Simulation summary

Within HSE06@PBE, Al5BN6 (space group R3) is found to have a theoretical largest energy gap near the Fermi level of 5.778 eV and a theoretical energy separation between the highest filled and lowest empty states of 5.778 eV.

A neutral Cl vacancy in a sheet of TiAsCl (36-atom cell) was studied in GGA-PBEsol (remark: doubtful), where its electron work function equals 4.29 eV.

Experimentally, YAlO3 (perovskite, Pnma) has a formation enthalpy of -3.7589 eV/atom (298 K). YAlO3 (yttrium orthoaluminate) (space group R32) was studied in r²SCAN, where its formation energy per atom equals -3.43 eV/atom.

Within HSE06@PBE, the (100) ordered Sn0.5Ge0.5O2 surface (space group I-4m2) (5.9 Å thick film) is found to have an ionization energy of 7.72 eV.

Within r²SCAN, a vanadium substitutional on tantalum (site 1 of 3) in Ta5Zr2C7 (space group P-1) (1 of 10 replaced) is found to have a substitutional energy of 0.86 eV.

Within rev-vdW-DF2, an arsenic substitutional on tellurium (next to 3 Ge and 3 Sb) in ScGe2SbTe5 (space group P3m1) (1 of 20 replaced) is found to have an a-axis lattice constant of 4.185 Å, a unit cell dimension c of 17.05 Å, a doped-site bond distance d_avg, averaged over the 6 nearest neighbours of 2.888 Å and a relative change in volume per atom of -1.417 %.

Within GGA-PBE, a copper substitutional on silicon (next to 5 Si, 3 Ti and 2 V) in ordered TiVGe0.5Si3.5 (space group C2) (14.3% Cu-doped) is found to have a density of states within about 0.4 eV of the Fermi energy of 0.530 states/eV per atom.

Within DFT-LDA, an atomically thin sheet of BiSb3S3Te3 (space group Cm) (2L) (remark: doubtful) is found to have a conduction band minimum below the vacuum level of 4.41 eV.

Within GGA-PBEsol, Au substituting for Ni (next to 4 Fe, 4 Ni and 4 Pt) in MnFe2Pt4Ni5 (space group P4mm) (20% Au) is found to have a density of states within about 0.4 eV of the Fermi energy of 0.962 states/eV per atom, a spin polarization ratio near the Fermi energy of -37.94 %, a total spin moment per cell of 13.38 μ_B and a maximum atom-resolved spin moment of 3.433 μ_B.

Within PET-OMAD-S (machine-learned potential), NbTi5N6 (space group C2/m) is found to have a formation energy per atom of -1.84 eV/atom.

the (010) FeMgF4 surface (space group Cmmm) (6.8 Å thick film) was studied in GGA-PBEsol, where its net magnetization equals 0.67 μ_B/atom.

Measurements on GeSe (Pnma) find a smallest direct gap of 1.52 eV (nanostructure, 4 layers, diffuse reflectance). Within HSE06@PBE, an atomically thin sheet of orthorhombic germanium selenide (4L) is found to have a theoretical lowest direct bandgap of 1.333 eV.

the (110) α-ThSi2-type strontium disilicide surface (10.9 Å thick film) was studied in r²SCAN+D4, where its density of states within about 0.2 eV of the Fermi energy equals 0.376 states/eV per atom.

A (001)-oriented slab of LuS (lutetium monosulfide) (about 11 Å thick, with yttrium in place of the outermost lutetium) was studied in r²SCAN, where its electron work function equals 2.45 eV.

Neutral copper at an interstitial site in ZnHgMgTe3 (space group P3m1) (calculated in a cell of 24 atoms) was studied in GGA-PBEsol, where its theoretical energy separation between the highest filled and lowest empty states equals 0.000 eV.

NbTa2N3 (space group P3) was studied in r²SCAN, where its a-axis lattice constant equals 5.210 Å and its unit cell dimension c equals 5.815 Å.

Within PET-OMat-S (machine-learned potential), a neutral selenium vacancy defect (site 1 of 3) in a sheet of HfSSe (27 atoms per supercell, pure elements as reference) is found to have a defect formation enthalpy ΔHf of 2.89 eV.

Ni2PdZrSi4 (space group Pm) was studied in PET-OMat-S (machine-learned potential), where its formation energy per atom equals -0.46 eV/atom.

the (010) ordered CuCl0.5I0.5 surface (space group Pmc21) (7.0 Å thick film) was studied in PET-OMAD-S (machine-learned potential), where its surface energy per unit area equals 0.00 J m⁻².

Cu3Mn9CN2 (space group P-3m1) was studied in GGA-PBEsol, where its density of states within about 0.4 eV of the Fermi energy equals 1.020 states/eV per atom, its spin polarization ratio near the Fermi energy equals -9.04 %, its maximum atom-resolved spin moment equals 1.773 μ_B and its E_mix (ref. Mn3CuN and Mn3CuC, both Pm-3m) equals -3.559 meV per atom.

ordered SnPb3Se2.5S1.5 (space group Pm) was studied in PET-OMat-S (machine-learned potential), where its bulk modulus equals 38 GPa.

Within PET-MAD-S 1.6 (machine-learned potential), the (11-20) surface of Sn2GeSeTe2 (space group P3m1) (6.4 Å film) is found to have a surface energy per unit area of 0.40 J m⁻².

Experiment gives HfS2 (P-3m1) a band gap of 1.96 eV. Within PBE+D3(BJ), CdI2-type hafnium disulfide is found to have a theoretical largest energy gap near the Fermi level of 0.854 eV and a theoretical energy separation between the highest filled and lowest empty states of 0.854 eV.

PtTe (space group R-3m) was studied in PET-OMAD-S (machine-learned potential) (remark: doubtful: it includes the strain energy of another functional's geometry), where its formation energy per atom equals -0.29 eV/atom.

A neutral oxygen vacancy defect (site 2 of 2) in ordered Sr0.5Ca0.5TiO3 (space group I-42m) (40 atoms per supercell, pure elements as reference) was studied in SevenNet-l3i5 (machine-learned potential), where its defect formation enthalpy ΔHf equals 4.95 eV.

Within HSE, ordered AlP0.5As0.5 (space group R3m) is found to have a theoretical lowest direct bandgap of 3.020 eV.

As measured, the (0001) surface of Ti (P63/mmc) has a work function of 4.45 eV ((0001) face). the (0001) α-titanium surface (9.2 Å thick film) was studied in GGA-PBE, where its electron work function equals 4.40 eV.

TaNbB2 (space group Amm2) was studied in GGA-PBEsol (remark: without LO-TO splitting), where its highest optical phonon frequency at Γ equals 617 cm-1.

Within GGA-PBE, the (11-20) ordered Hg0.5Zn0.5O surface (space group P3m1) (3.4 Å thick film) is found to have a conduction band minimum below the vacuum level of 4.15 eV.

In experiments on GaAs0.75P0.25 (alloy, F-43m), the band gap is 1.72 eV (film, photoluminescence). Within GGA-PBEsol, a germanium substitutional on gallium in ordered GaAs0.75P0.25 (space group P-43m) (1 of 16 replaced) is found to have a theoretical largest energy gap near the Fermi level of 0.233 eV and a theoretical energy separation between the highest filled and lowest empty states of 0.000 eV.

Within HSE06@PBE, an atomically thin sheet of Nb2SeS3Br4 (space group Cm) (3L) is found to have a theoretical E_gap of 2.10 eV.

the (100) ordered NiGe0.5Si0.5 surface (space group P21) (9.2 Å thick film) was studied in DFT-LDA (remark: doubtful: it includes the strain energy of another functional's geometry), where its surface energy per unit area equals 0.87 J m⁻².